DFT results

r²SCAN predicts that the (111) surface plane of τ-boride B6Ni21Sn2 (slab: large) has an adsorption energy of H by r2SCAN of -0.78 eV, an adsorption energy of CH3 by r2SCAN of 0.13 eV and an adsorption energy of H less that of CH3 by r2SCAN of -0.91 eV.

r2SCAN+U predicts that CaMn3O8Si2 (space group Pmn21, orthorhombic) has a shear modulus of 51 GPa and a Young's modulus of 134 GPa.

r²SCAN predicts that Mg2N2OSr2 (space group R-3m, rhombohedral) has a bulk modulus of 99 GPa.

r2SCANh gives yavapaiite-type GeO8P2Sr (space group C2/m, monoclinic) a computed band gap of 6.35 eV.

HSE06 gives Cs2MnSe2 (space group Ibam, orthorhombic) a computed least direct gap of 3.43 eV.

HSE06 predicts that F2GdKO (space group Pnma, orthorhombic) has a computed least direct gap of 4.50 eV.

MS2 gives HfCu2Si2 (space group I4/mmm) a volume of 13.8 Å³ per atom.

r²SCAN gives HfTi2N3 (space group Cmmm) a shear modulus of 182 GPa and a Young's modulus of 449 GPa.

As measured, K0.5Na0.5NbO3 (alloy, Amm2) has a Young's modulus of 102 GPa (298 K, poled ceramic, constant field). As measured, KNaNb2O6 (alloy, Amm2) has a shear modulus of 45.47 GPa (98% dense, resonant ultrasound spectroscopy). r²SCAN gives KNaNb2O6 (sodium potassium niobate) (space group Amm2, orthorhombic) a shear modulus of 50 GPa and a Young's modulus of 135 GPa.

When Al2Ca3O12Si3 (Ia-3d) is measured, the formation enthalpy is -6646 kJ/mol (grossularite, 298 K). r²SCAN predicts that Al2Ca3O12Si3 (space group Ia-3d, cubic) has a formation energy of -3.31 eV per atom.

r²SCAN predicts that He_i in C2GdO4Ti4 (space group Cmc21, orthorhombic) has a binding energy of one added He atom of -2.49 eV, a volume that one added He atom takes up of 7.0 Å³ and a change of the cell's net moment with one He atom added of -0.22 μB.

r²SCAN gives Ag2Al (space group Cmcm) a magnetic moment of 0.00 μB per atom.